{"formula": "Na2ThAs2", "sg": "P-3m1", "case": "in the Na2ThP2 lattice", "xc": "GGA-PBEsol", "lowest q = 0 optical phonon frequency ν_opt (minus sign if imaginary) [cm⁻¹]": 120.0, "average high-frequency dielectric constant": 10.97, "mean long-wavelength refractive index": 3.313}
{"formula": "Sm6IrO12", "sg": "R-3", "xc": "GGA-PBEsol", "remark": "doubtful", "formation energy from the elements [eV atom⁻¹]": -2.74}
{"formula": "Nb3B4", "sg": "Immm", "xc": "HSE", "calculated band gap Eg [eV]": 0.00, "experiment": "band gap 0 eV (metallic, no gap)"}
{"formula": "ordered Ba0.5Sr0.5F", "sg": "R-3m", "xc": "SOGGA", "cell volume per atom [Å³ per atom]": 27.3}
{"formula": "Sc2InY3N6", "sg": "P-3m1", "xc": "HSE", "calculated Eg (direct) [eV]": 2.137}
{"formula": "YScO3", "sg": "R32", "xc": "DD-RSH-CAM", "calculated Eg (direct) [eV]": 7.676}
{"formula": "rhombohedral Al4C3", "xc": "r²SCAN", "formation energy from the elements [eV atom⁻¹]": -0.27, "experiment": "formation enthalpy -209 kJ/mol (298 K)"}
{"formula": "BaLa3Pd", "sg": "Pm-3m", "case": "in the BaSr3Pd lattice", "xc": "mBEEF", "density of states within about 0.2 eV of the Fermi energy [states/eV per atom]": 2.347}
{"formula": "K2SF6", "sg": "Fm-3m", "xc": "GGA-PBEsol", "Poisson's ratio (Hill)": 0.294, "longitudinal sound velocity vl (polycrystalline) [km/s]": 3.466, "polycrystalline transverse sound velocity [km/s]": 1.873, "Debye temperature ΘD from the average sound velocity [K]": 250.3}
{"formula": "Ti4Bi2Sb5As", "sg": "Amm2", "case": "(010) biaxial strain, ε = -2.4%", "xc": "r²SCAN", "unit cell dimension a [Å]": 5.701, "lattice parameter b [Å]": 9.636, "unit cell dimension c [Å]": 9.200, "density [g/cc]": 8.498, "mean nearest-neighbor separation [Å]": 2.841, "minimum first-shell coordination distance d_min of Bi [Å]": 2.788}
{"formula": "Cd2Zn4SOTe4", "sg": "C2", "xc": "r²SCAN", "electron effective mass m* [m_0]": 0.10}
{"formula": "Ta3NbW4", "sg": "P4/mmm", "xc": "LAK", "density of states within about 0.2 eV of the Fermi energy [states/eV per atom]": 0.775}
{"formula": "Rb2Na2Mg3ZnAs4", "sg": "Fmm2", "xc": "r²SCAN", "cell volume per atom [Å³ per atom]": 26.4}
{"formula": "Ti2Nb4CN5", "sg": "P3m1", "xc": "HSE", "density of states within about 0.4 eV of the Fermi energy [states/eV per atom]": 0.227, "spin polarisation of the electronic states near the Fermi level [%]": 29.00, "highest spin magnetic moment among all atomic sites [μB]": 0.573}
{"formula": "Ga4Al2N4SbP", "sg": "Cm", "case": "(100) biaxial strain, ε = +3%", "xc": "GGA-PBEsol", "lowest q = 0 optical phonon frequency ν_opt (minus sign if imaginary) [cm⁻¹]": 88.37}
{"formula": "BaSr3H6Br2", "sg": "Cm", "xc": "r²SCAN", "density [g/cc]": 4.112, "mean nearest-neighbor separation [Å]": 2.613, "unit cell dimension a [Å]": 16.42, "lattice parameter b [Å]": 4.238, "unit cell dimension c [Å]": 7.343, "lattice angle β of the conventional cell [°]": 116.5}
{"formula": "Bi2CrAlO6", "sg": "R3", "xc": "GGA-PBEsol", "remark": "without LO-TO splitting", "highest-frequency Γ mode without LO–TO splitting [cm⁻¹]": 696}
{"formula": "CrMn2Ni", "sg": "P4/mmm", "case": "ε_[100] = -0.75%, uniaxial", "xc": "GGA-PBEsol", "remark": "doubtful", "lowest q = 0 optical phonon frequency ν_opt (minus sign if imaginary) [cm⁻¹]": 188.0}
{"formula": "Pb3SO4I2", "sg": "Amm2", "xc": "r²SCAN", "cell volume per atom [Å³ per atom]": 21.8}
{"formula": "CoPd3Si8", "sg": "Pm-3m", "xc": "HSE", "density of states within about 0.4 eV of the Fermi energy [states/eV per atom]": 0.170}
{"formula": "Sr2CuInO3S", "sg": "P4/nmm", "xc": "r2SCAN+D3(BJ)-ATM", "cell volume per atom [Å³ per atom]": 16.1}
{"formula": "LaCuSe2", "sg": "R-3m", "xc": "GGA-PBEsol", "cell volume per atom [Å³ per atom]": 32.6, "experiment": "LaCuSe2 (P21/c): volume 23.06 Å³/atom (diffraction)"}
{"formula": "α-Ti", "sg": "P6_3/mmc", "case": "ε_[0001] = -2%, uniaxial", "xc": "PBEsol+DMFT", "calculated band gap Eg [eV]": 0.00, "experiment": "unstrained Ti (P63/mmc): band gap 0 eV (a metal, no gap)"}
{"formula": "WPtS2Se2", "sg": "C2/m", "xc": "r2SCAN+rVV10", "lowest q = 0 optical phonon frequency ν_opt (minus sign if imaginary) [cm⁻¹]": -35.93}